DFT results

Task: estimate the DFT-PBEsol result for intermetallic RuNi in R-3m ((0001) in-plane biaxial strain of +2%).
Answer: volume 12.4 Å³/atom

Q: What does DFT-PBEsol give for Ag2MgHgAs2S6 in P1 (-1.5% uniaxial strain along [100])?
A: The volume is 20.8 Å³/atom.

Task: estimate the DFT (LDA) result for the hafnium chromium nitride Hf2CrN3 in P-6m2 (at 4 GPa).
Answer: volume 10.1 Å³/atom

Task: estimate the DFT-PBEsol result for ordered Nb0.75Ta0.25O2 in Cmmm.
Answer: volume 11.7 Å³/atom

Q: What does rVV10 give for Zn3BN3 in P4/mmm?
A: The volume is 10.9 Å³/atom.

Q: What does CHGNet 0.3.0 (machine-learned potential) give for intermetallic Ti9Nb in P-6m2 (at 10 GPa)?
A: The volume is 15.9 Å³/atom.

Task: estimate the EAM (force field) result for fcc Cu.
Answer: volume 11.8 Å³/atom
Measurements on it find a volume of 11.83 Å³/atom (diffraction).

Q: What does DFT-PBE give for ordered Ba0.5Sr0.5FCl in Imma?
A: The volume is 22.3 Å³/atom.